DFT results

| Compound | Space group | System | experimental value | Theory | Formation energy per atom [eV atom⁻¹] |
|---|---|---|---|---|---|
| Bi₂Ge₂Te₅ | P1, #1 | P1 ordering, 44% unlike pairs | Bi2Ge2Te5 (P-3m1): formation enthalpy -210 kJ/mol (powder, 298 K, EMF of concentration cells) | HSE06 | -0.12 |